## Ti3NbRu3Co (space group P4mm)
r2SCAN results
volume: 14.5 A^3/atom

## K2HgSiTe4 (space group I-42m), +0.75% uniaxial strain along [001]
MVS results
remark: doubtful
m_h* (harmonic average over directions): 0.784 m₀

## Cs2InSb (space group P2_1/m, No. 11), +1% [010] uniaxial strain
PET-OMAD-S (machine-learned potential) results
strain energy per atom: 0.302 meV per atom
σ_uniaxial (tensile > 0): 0.204 GPa

## Ni7Co (space group R-3m, No. 166)
PBEsol results
remark: without LO-TO splitting
top zone-centre optical mode: 272 cm^-1

## HgB4O7 (mercury tetraborate) (space group Cmcm, No. 63)
vdW-DF-C09 results
remark: doubtful: it includes the strain energy of another functional's geometry
formation energy from the elements: -2.29 eV per atom

## Gd3NbO7 (space group C2221), at 5 GPa
PBEsol results
longest Gd–X distance (X = first-shell neighbor): 2.427 Å
ΔV/V_0: -3.481 %

## In6MoO12 (space group R-3, No. 148)
PET-OMat-S (machine-learned potential) results
remark: without LO-TO splitting
top zone-centre optical mode: 740 cm^-1

## VNi2Ge (space group P2_1/m, No. 11)
SCAN results
computed band-gap energy: 0.00 eV

## FeSi-type chromium monosilicide, uniaxial ε_[110] = -4.5%, ε_⊥ = 0
LAK results
density of states within about 0.2 eV of the Fermi energy: 0.890 states/eV per atom

## MgCu2ZnO4 (space group C2)
PBEsol results
formation energy from the elements: -1.28 eV per atom

## Hf4RuAg3 (space group P4/mmm, No. 123)
PBEsol results
elastic stiffness coefficient c33: 151.1 GPa
elastic stiffness coefficient c44: 60.21 GPa
ν_H: 0.403
isotropic aggregate V_P: 3.768 km/s
transverse sound velocity v_t of the polycrystalline aggregate: 1.522 km/s
Debye temperature from elastic constants: 194.6 K

## Ce2Ir3PdSi4 (space group P-4m2), at 5 GPa
HSE06 results
computed band-gap energy: 0.00 eV

## Fe2Ni3Cu (space group P4/mmm), +0.75% biaxial strain in the (110) plane
PBEsol+DMFT results
largest paramagnetic-state d-shell local moment at long times: 2.100 μB
instantaneous d-shell moment (maximum over sites): 2.513 μB

## Ca3MgC4N8 (space group R-3m, No. 166)
HSE06 results
elastic stiffness coefficient c13: 53.83 GPa
elastic stiffness coefficient c33: 237.5 GPa
elastic stiffness coefficient c44: 10.65 GPa
ν_H: 0.352

## NiAs-type AlAs (space group P63/mmc)
r²SCAN+D3(BJ) results
volume: 17.7 A^3/atom
measured: AlAs (F-43m): volume = 22.67 Å³/atom (diffraction)

## MoNi3 (space group Pmmm, No. 47)
PET-OMat-S (machine-learned potential) results
polycrystalline shear modulus in the Voigt-Reuss-Hill approximation: 93.93 GPa
Hill-averaged Young's modulus: 245.8 GPa
total energy with respect to the Pmmn structure: 80.93 meV per atom
ν_H: 0.308
isotropic aggregate V_P: 5.980 km/s
transverse sound velocity v_t of the polycrystalline aggregate: 3.149 km/s

## Co7Ga (space group I4/mmm, No. 139)
r2SCAN results
remark: doubtful
formation energy from the elements: -0.05 eV per atom

## BaIn4As2 (space group C2/m, No. 12)
PET-OMAD-S (machine-learned potential) results
polycrystalline shear modulus in the Voigt-Reuss-Hill approximation: 8.56 GPa
Hill-averaged Young's modulus: 23.98 GPa
ν_H: 0.400
isotropic aggregate V_P: 2.820 km/s
transverse sound velocity v_t of the polycrystalline aggregate: 1.150 km/s
Debye temperature from elastic constants: 128.6 K

## ordered Cd0.75Hg0.25S (space group R3m, No. 160), +2% biaxial strain parallel to (11-20)
r2SCAN results
unit-cell parameter c: 41.63 Å
mass density: 5.291 g/cc
average nearest-neighbour interatomic distance: 2.565 Å
shortest Hg–neighbor distance in the first coordination shell: 2.576 Å
longest Hg–X distance (X = first-shell neighbor): 2.587 Å
strain perpendicular to the (11-20) plane: -2.014 %

## V2S5 (vanadium pentasulfide) (space group P2_1/m, No. 11)
rev-vdW-DF2 results
volume: 19.9 A^3/atom

## SO3 (space group P-421c), at 3 GPa
rev-vdW-DF2 results
volume: 11.9 A^3/atom
measured: SO3 (Pna21) at ambient pressure: volume = 14.49 Å³/atom (diffraction)

## MnFe2PdCo2 (space group P4mm, No. 99)
PBEsol results
remark: doubtful: it relaxed to a cell whose proportions differ from the given one's by over 8%
bulk modulus B: 194 GPa

## Hf2VS2Se4 (space group Cm, No. 8), +2% biaxial strain parallel to (001)
vdW-DF2 results
net magnetic moment μ: 0.12 μ_B/atom

## L12 lanthanum tristannide (space group Pm-3m, No. 221)
PBEsol results
elastic stiffness coefficient c44: 41.32 GPa
ν_H: 0.282
isotropic aggregate V_P: 3.699 km/s
transverse sound velocity v_t of the polycrystalline aggregate: 2.037 km/s
Debye temperature from elastic constants: 226.6 K
measured: C44 = 33.5 GPa (295 K, inelastic neutron scattering), Debye temperature = 205 K (calorimetric, experimental value quoted from Bucher et al.)